DFT results

Ag2 O6 Si1 Te1 (R3); DD-RSH-CAM+SOC; computed smallest direct gap: 4.007 eV
RbLi2YCl6 (R-3), +1.8% shear strain between [0001] and [1-100]; GGA-PBEsol; computed smallest direct gap: 5.321 eV
ordered LiMgIn0.5Ga0.5O3 (C2); HSE; computed smallest direct gap: 4.954 eV
MnAlGe (Pnma), on the lattice of MnAlSi; HSEsol; computed smallest direct gap: 2.119 eV
Ca1 Mo1 O4 (P2/c); evGW0@PBEsol; computed smallest direct gap: 5.252 eV; vs experiment: Ca1 Mo1 O4 (tetragonal scheelite, I41/a): band gap 4.5 eV (single crystal, optical absorption)
Cu2CdSiO3Se (Cm); HSE (remark: doubtful); computed smallest direct gap: 0.874 eV
ordered ZnGe0.5Si0.5Sb1.5As0.5 (P1); r2SCAN+SOC; computed smallest direct gap: 0.377 eV
N1 Na1 O2 (Amm2); GGA-PBEsol; computed smallest direct gap: 1.378 eV; vs experiment: N1 Na1 O2 (Imm2): optical gap 3.14 eV (293.15 K, optical absorption edge)
FeSi-type RuSi, +0.5% uniaxial strain along [110]; HSE; computed smallest direct gap: 0.869 eV; energy relative to the unstrained cell: 0.341 meV/atom; uniaxial stress, positive in tension: 1.688 GPa; vs experiment: unstrained RuSi (P213): band gap 0.26 eV (electrical transport)
Al1 B1 N2 (Cm); HSE; computed smallest direct gap: 4.037 eV
ordered PbS0.25Se0.5Te0.25 (R3m); HSE; computed smallest direct gap: 1.752 eV
CsYHgF6 (P312), +1% uniaxial strain along [0001]; GLLB-SC; computed smallest direct gap: 6.602 eV
ordered Sn0.125Ge0.25Si0.625 (Pmm2), -2.4% biaxial strain in the (100) plane; HSE; computed smallest direct gap: 0.462 eV
GaPSe4 (P-42c), at 1.5 GPa; HSE06+D3; computed smallest direct gap: 2.383 eV
P3 Rb1 Zn4 (R-3m), on the lattice of KZn4P3; HSE; computed smallest direct gap: 1.224 eV
CsZnP (P-6m2); GGA-PBEsol; computed smallest direct gap: 0.882 eV
Cl1 N1 O1 (P21/c), at 6 GPa; vdW-DF3-opt1; computed smallest direct gap: 1.464 eV
ordered Mg0.75Hg0.25S (Cmmm), +5.4% shear strain between [100] and [010]; HSE; computed smallest direct gap: 1.125 eV; energy relative to the unstrained cell: 7.736 meV/atom; shear stress: 2.476 GPa
In4 S7 Sn1 (P-3m1); HSE; computed smallest direct gap: 1.691 eV
β-Ge3N4 (P63/m), +3.6% shear strain between [1-100] and [11-20]; GGA-PBEsol; computed smallest direct gap: 2.061 eV
H1 K1 O2 Si1 (Cmcm), on the lattice of KCO2H; evGW0@r2SCAN; computed smallest direct gap: 4.450 eV
Be1 Cd1 Se2 (I-42d), on the lattice of MgBeSe2; DFT-LDA; computed smallest direct gap: 1.869 eV
Cs2PdF6 (P-3m1), at 5 GPa; r²SCAN; computed smallest direct gap: 2.818 eV
Al1 B1 P2 (P3m1), -2% uniaxial strain along [11-20]; HSE; computed smallest direct gap: 2.031 eV
Au1 Rh1 S2 (R-3m); GGA-PBEsol; computed smallest direct gap: 1.098 eV
Au1 Bi1 Cs1 Rb1 (Ama2), on the lattice of CsKAuBi; GW (G0W0@r2SCAN); computed smallest direct gap: 1.751 eV
Cs1 K1 O4 Os1 (I-4), on the lattice of CsRbOsO4; HSE; computed smallest direct gap: 2.709 eV
Zr2PtS4Se2 (P3m1); HSE06+D3(BJ); computed smallest direct gap: 1.733 eV
rhombohedral LaAlO3 (R-3c), +2.4% biaxial strain in the (10-10) plane; r²SCAN; computed smallest direct gap: 4.224 eV; vs experiment: unstrained LaAlO3 (R-3c): band gap 5.6 eV (single crystal, optical measurement)
Al2 C1 S1 (P-4m2), +6.75% shear strain between [001] and [110]; MS2; computed smallest direct gap: 1.505 eV
K1 Li6 O6 P1 (R-3m); HSE03; computed smallest direct gap: 5.604 eV
Ba2 Hf1 O4 (Pbam); HSE12; computed smallest direct gap: 4.947 eV; hole mass (harmonic mean over directions): 1.322 m_e; shear modulus (Hill average): 46.18 GPa; Young's modulus (Hill average): 121.3 GPa; Poisson's ratio (Hill average): 0.313; longitudinal speed of sound in a polycrystal: 4.811 km/s